- ordered Mg0.5Zn0.5Te [Pmc21], (100) in-plane biaxial strain of +2.4%, no out-of-plane cell relaxation: r2SCAN+D3(BJ)-ATM average high-frequency dielectric constant 6.180, mean long-wavelength refractive index 2.486
- ordered Ba0.5Sr0.5La2ZnO5 [I422]: GGA-PBEsol direction-averaged hole mass m_h (harmonic mean) 1.000 m₀, VRH shear modulus G 54.72 GPa, VRH Young's modulus 141.7 GPa, highest zone-center phonon frequency of the computed cell 628.1 cm^-1, energy of mixing ΔE_mix (reference states: BaLa2ZnO5 and SrLa2ZnO5, both in space group I4/mcm) 0.629 meV atom⁻¹, Poisson's ratio (Voigt–Reuss–Hill average) 0.295
- ordered Sr2TeBr1.5Cl0.5 [Cm]: HSE06+D3(BJ) V/N 33 Å³ per atom
- ordered Ga0.5Al0.25In0.25As0.75Sb0.25 [Cm], +1% isotropic strain within the (100) plane: HSE calculated band gap 0.8 eV
- Rb2HgGeSe4 [I-42m]: GGA-PBEsol direction-averaged hole mass m_h (harmonic mean) 0.627 m₀, VRH shear modulus G 9.92 GPa, VRH Young's modulus 25.83 GPa, elastic constant C11 36.59 GPa, elastic constant C12 12.40 GPa
- FeCr2SnO6 [R3]: r2SCAN+rVV10 DOS within ~0.2 eV of E_F 0.491 states/eV per atom, spin polarisation near the Fermi level 99.98 %, highest spin moment of any atom 3.552 Bohr magnetons
- LuFCl2 [C2/c]: SevenNet-0 (machine-learned potential) VRH shear modulus G 18.42 GPa, VRH Young's modulus 50.08 GPa, Poisson's ratio (Voigt–Reuss–Hill average) 0.360, polycrystalline P-wave velocity 3.888 km/s, transverse sound velocity v_t of the polycrystalline aggregate 1.819 km/s, Debye temperature from elastic constants 225.6 K
- ordered Zr0.5Ti0.5GeO4 [Immm], at 10 GPa: HSE lowest zone-center optical phonon frequency (negative if imaginary) 46.44 cm^-1
- CuAsS [P-3m1]: r²SCAN V/N 19 Å³ per atom [expt.: CuAsS (Pnma): volume 19.37 Å³/atom (diffraction)]
- LaCuBN [P4/nmm]: r²SCAN bulk modulus B 137 GPa
- Rb3ScCl6 [R-3]: r²SCAN heat of formation -2.4 eV atom⁻¹
- ordered Ga0.75Al0.25P0.5As0.5 [Pmm2], at 1 GPa: r²SCAN a-axis length 3.920 Å, lattice parameter b 3.920 Å, cell length c 11.07 Å, mass per unit volume 4.373 g/cm3, avg. NN distance r_NN 2.386 Å, smallest first-neighbour distance of gallium 2.370 Å